DFT results

compound; symmetry; system; functional; remark; result; measured
SrTe; P63/mmc; (10-10) surface, 4.0 Å film; HSE; -; computed band gap 2.50 eV; bulk SrTe (Fm-3m): smallest direct gap = 3.6 eV (optical spectroscopy)
CaLa2HfO6; P21/c; (010) surface, 11.9 Å film; BEEF-vdW; doubtful: it includes the strain energy of another functional's geometry; surface energy 1.04 J/m²; -